Calculated properties

Q: What does r2SCAN give for AuInSn (No. 38)?
A: The ΔHf is -0.19 eV/atom.

Task: estimate the PBE result for ordered Sc0.5In0.5N (No. 59).
Answer: ΔHf -0.77 eV/atom

Q: What does PBE give for C4CrSc2V (No. 59)?
A: The ΔHf is -0.44 eV/atom.

In experiments on CdSe (α (hexagonal), P63mc), the formation enthalpy is -136 kJ/mol (298 K).
Task: estimate the LDA result for CdSe (P63/mmc).
Answer: ΔHf -0.38 eV/atom

Q: What does PBE give for Ge7Pd16V6 (No. 121)?
A: The ΔHf is -0.30 eV/atom.

Task: estimate the PBE result for Co3GeSi2Ti3 (No. 174) (remark: doubtful: it includes the strain energy of another functional's geometry).
Answer: ΔHf -0.69 eV/atom

Q: What does PBE give for strontium magnesium fluoride (No. 123)?
A: The ΔHf is -3.59 eV/atom.

Q: What does vdW-DF-cx give for PtS4Ti (No. 10) (remark: doubtful: it includes the strain energy of another functional's geometry)?
A: The ΔHf is -1.09 eV/atom.

Experimentally, AuCu (P4/mmm) has a formation enthalpy of -18 kJ/mol (320 K).
Task: estimate the PET-OMAD-S (machine-learned potential) result for AuCu (P-6m2).
Answer: ΔHf 0.02 eV/atom

Q: What does MACE-MPA-0 (machine-learned potential) give for Hf3V3C4 (P3m1)?
A: The ΔHf is -0.46 eV/atom.

Q: What does SevenNet-l3i5 (machine-learned potential) give for Co6HgSn (No. 166)?
A: The ΔHf is 0.24 eV/atom.

Task: estimate the PBE result for O5SnW (No. 107) (remark: doubtful: it includes the strain energy of another functional's geometry).
Answer: ΔHf -1.71 eV/atom